At the r²SCAN level, a neutral Ni vacancy in NaZrNi (Cmcm) (Ni-rich) shows a formation energy E_f of 1.62 eV.
At the r²SCAN level, V5Mn4Os (P4/mmm) shows a crystal density of 8.29 g/cc, an energy relative to competing phases of 15 meV/atom, a crystal binding energy relative to isolated atoms of 4.69 eV/atom and a density of states at the Fermi level of 0.63 per eV per atom.
According to GGA-PBEsol, ScHf6N (C2/c) has a ΔEf of -0.51 eV/atom.
According to r²SCAN, intermetallic FeIr3 (I4/mmm) has a net magnetic moment μ of 1.13 μB/atom.
At the r2SCAN+U level, Y7Cu16RhO32 (yttrium copper rhodium oxide) (C2) shows a rigidity modulus of 67 GPa and an elastic modulus of 179 GPa.
According to the study of a defect (r2SCAN, against HSE06's band edges), the Cr_Zn defect in Zn3TeS2 (Cc) has a ΔEf of the defect at midgap under optimal growth conditions for its formation of 0.74 eV.
At the a search for surface states (r2SCAN) level, In2Ba3O5F2 (I4/mmm) shows a semilocal-DFT surface bandgap of 2.42 eV.
At the r²SCAN level, the (01-15) facet of intermetallic RuRh4 (R-3m) shows a work function φ of 5.09 eV.
At the r²SCAN level, the (10-13) facet of Sc2Hf3N4 (scandium hafnium nitride) (P-3m1) shows a surface energy σ of 1.59 J/m².
At the r2SCAN+rVV10 level, Zn2Hg3TeSe4 (Imm2) shows a crystal density of 7.22 g/cc, an energy relative to competing phases of 40 meV/atom and a crystal binding energy relative to isolated atoms of 2.32 eV/atom.
At the the study of a defect (r2SCAN+rVV10, against HSE06's band edges) level, interstitial Cl in PbSnTe2 (R-3m) shows a ΔEf of the defect at midgap under optimal growth conditions for its formation of 1.82 eV and a formation energy of the interstitial with the Fermi level at midgap, referenced to the pure element of 0.08 eV.
According to HSE, Cs2NaTbCl6 (Fm-3m) (remark: 4f levels left out) has a theoretical E_gap of 6.55 eV. In experiments on Cs2NaTbCl6 (Fm-3m), the optical gap is 5.08 eV (nanostructure, UV-vis absorption).
According to r²SCAN, cubic silicon diarsenide has a volume of 18.5 Å^3/atom. Experimentally, it has a volume of 18.21 Å³/atom (diffraction).
At the r²SCAN level, BeCu2GeTe4 (I-4) shows a theoretical E_gap of 0.17 eV.
According to r²SCAN, intermetallic MgZrBi (P4/nmm) has a ΔEf of -0.21 eV/atom.
At the r2SCAN+rVV10 level, GeNb3Te6 (Pnma) (remark: the magnetic order is undecided) shows a maximum magnetic moment on an individual atom of 0.18 μB, a magnetization of 0.00 T, a magnitude of the spin polarization at the Fermi level of 0.00 % and a FM stabilisation energy against the most favourable competing order of -3 meV per magnetic atom.
According to the study of adsorption in HSE06 (starting from r2SCAN's structures), the (1 3 1) facet of Zr6CN5 (C2/m) has a CO adsorption energy (HSE06) of -0.876 eV.
At the r²SCAN level, AgCdAlTe3 (Cm) shows a volume of 32.2 Å^3/atom.
According to r²SCAN, Sr2ErBiO6 (strontium erbium bismuth oxide) (P21/c) has a crystal density of 7.34 g/cc and an energy relative to competing phases of -52 meV/atom.
At the r2SCAN+rVV10 level, CuInSnS4 (I-4) shows a volume of 23.1 Å^3/atom.
At the r²SCAN level, Sc2CSb (P63/mmc) shows a volume of 18.0 Å^3/atom.
According to r2SCAN+rVV10, the (001) surface of Au3Pb2 (Fdd2) has a surface energy σ of 0.82 J/m².
According to r2SCAN+rVV10, SiF4 (silicon tetrafluoride) (I-43m) has a net magnetic moment μ of 0.00 μB/atom.
According to r²SCAN, the (0 0 1) facet of intermetallic Y3RuCu2 (P4/mmm) has a r2SCAN Ead(OH) of -2.08 eV, an E_ads(Cl) from r2SCAN of -2.90 eV and a ΔE(Cl*) − ΔE(OH*) computed with r2SCAN of -0.821 eV.
According to r2SCAN+rVV10, KSnAs (potassium tin arsenide) (P63mc) has a ΔEf of -0.51 eV/atom.
At the r2SCAN+rVV10 level, quartz-type boron phosphate (P3121) shows a volume of 9.4 Å^3/atom. In the lab, it shows a volume of 9.48 Å³/atom (diffraction).
According to r²SCAN, Eu3InO (europium indium oxide) (Pm-3m) (remark: the magnetic order is undecided) has a maximum magnetic moment on an individual atom of 6.65 μB, a magnetization of 1.96 T, a magnitude of the spin polarization at the Fermi level of 38 % and a FM stabilisation energy against the most favourable competing order of -1 meV per magnetic atom.
At the PBEsol, Reuss's bound at 300 K level, Ti3V2Si3 (titanium vanadium silicide) (P63/mcm) shows a BR (300 K, PBEsol) of 166.7 GPa.
According to r2SCAN+rVV10, for its lowest face, AuGeTe (Pmn21) has a surface formation energy per unit area of 0.20 J/m² and a WF of 4.75 eV.
According to r²SCAN, the (10-14) surface of TiCrC2 (R-3m) has an adsorption energy of intact H2 (r²SCAN) of -0.15 eV.
At the r²SCAN level, intermetallic FeCo5 (Cmmm) shows a minimum site-exchange energy of two unlike atoms of 0.08 eV.
According to r²SCAN, the (0 1 0) facet of Sr8Ga8O19 (strontium gallium oxide) (Cm) (remark: perhaps lowered by a distortion) has a surface energy σ of 1.28 J/m².